Simulation summary

| Crystal | Symmetry | System | experiment | Method | Remark | net spin moment [μB/atom] |
|---|---|---|---|---|---|---|
| trigonal NiSn2F6 | #147 | - | - | DFT (PBEsol) | - | 0.22 |
| monoclinic BiMnCuSe3(010) | #11 | 7.8 Å slab | - | HISS | not the ground state | 0.83 |
| tetragonal vanadium(III) oxyfluoride (VOF) | #92 | (001)-oriented surface, 9.1 Å slab | - | DFT (PBEsol) | - | 0.67 |
| monoclinic Ni4Pt5(001) | #12 | 7.6 Å slab | - | DFT (PBEsol) | - | 0.43 |
| orthorhombic Al2NiCo5 | #38 | - | - | N12 | - | 0.75 |
| rhombohedral CrScAs2 | #166 | - | - | DFT (PBEsol) | - | 0.68 |
| PbFCl-type terbium oxychloride(100) | - | 3.9 Å slab | - | HSE06 hybrid DFT | - | 2.00 |
| tetragonal MnCoCaGe2 | #119 | - | - | DFT (PBEsol) | - | 0.47 |
| orthorhombic Rh3Fe2Cr | #65 | - | - | r2SCAN meta-GGA | - | 1.32 |
| NbMnRuIr | F-43m | - | - | DFT-LDA | - | 1.17 |
| cubic strontium ferrate(IV) | - | - | saturation moment per atom 0.7 μB (in a saturating field, 4 K, pulsed-field magnetization along [111]) | LDA+SOC | - | 0.66 |
| cubic CrNaCs2F6 | #225 | - | - | LDA+U | - | 0.30 |
| monoclinic GaFe5 | #12 | - | - | DFT (PBEsol) | - | 1.81 |
| tetragonal Co4Fe(110) | #87 | 13.2 Å slab | - | r2SCAN meta-GGA | - | 2.10 |
| monoclinic Ni5Pt4(110) | #12 | 13.3 Å slab | - | r2SCAN meta-GGA | - | 0.70 |
| rhombohedral Pd3Fe | #166 | - | Pd3Fe (Pm-3m): saturation moment per atom 1.09 μB (experimental moment per formula unit) | HSE06 hybrid DFT | doubtful: the cells may be in different spin or electronic states, so their differences needn't come from the stated change | 1.05 |